First-principles data

Ti5Si2N3 (Immm) / r²SCAN / volume per atom 12 Å³ per atom
Mg3Cd3La8Ge2 (I4/mmm) / PBEsol / volume per atom 28 Å³ per atom
NbMo2SSe5 (Cm) / r²SCAN+D3(BJ) / volume per atom 20 Å³ per atom
In2AlGa2P4As (Cm) / r²SCAN / volume per atom 23 Å³ per atom
Hf2PtPb (P4/mmm) / HSE06 / volume per atom 20 Å³ per atom
Hf3Zr6N (Cmc2_1) / SevenNet-0 (machine-learned potential) / volume per atom 21 Å³ per atom
B1 LaAs / MACE-MPA-0 (machine-learned potential) / volume per atom 30 Å³ per atom; vs experiment: volume 29.09 Å³/atom (diffraction)
Co3NiMn4 (Im-3m) / MEAM (force field) / volume per atom 11 Å³ per atom
Sr3CaAg8 (C2) / r²SCAN / volume per atom 25 Å³ per atom
K8NaLi3P4 (Imm2) / PET-OMat-S+D3(BJ) (machine-learned potential) / volume per atom 27 Å³ per atom
Fe6Co6NiPd (Amm2) / PBEsol / volume per atom 11 Å³ per atom
WIr (Cmmm) / r²SCAN / volume per atom 15 Å³ per atom; vs experiment: WIr (Pmma): volume 14.78 Å³/atom (diffraction)
TiAuAl (F-43m) / PBEsol / volume per atom 18 Å³ per atom
BaNiPdP4 (I-4m2) / HISS+SOC / volume per atom 18 Å³ per atom
Ta4NbW5 (Cmmm) / PET-MAD-S 1.6 (machine-learned potential) / volume per atom 17 Å³ per atom
Sc6Cu5Zn (Cmmm) / PET-MAD-S 1.6 (machine-learned potential) / volume per atom 17 Å³ per atom
Sr6Rh2Ag (P-31m) / PBEsol / volume per atom 37 Å³ per atom
Au4Zn (R-3m) / r²SCAN+D4 / volume per atom 17 Å³ per atom
BaYb2NiO5 (Immm) / MACE-MPA-0 (machine-learned potential) / volume per atom 13 Å³ per atom; vs experiment: volume 13.11 Å³/atom (diffraction)
Pb5SSe3Te (Cm) / PBEsol / volume per atom 29 Å³ per atom
GdPd2GaSi2 (Cmmm) / PET-OMat-S (machine-learned potential) / volume per atom 17 Å³ per atom
LuNi4Cd (F-43m) / PBEsol / volume per atom 14 Å³ per atom
Ti4MoNi (P4/mmm) / PET-OMat-S (machine-learned potential) / volume per atom 15 Å³ per atom
Mg2Cd3S4Te (R3m) / HSE06 / volume per atom 26 Å³ per atom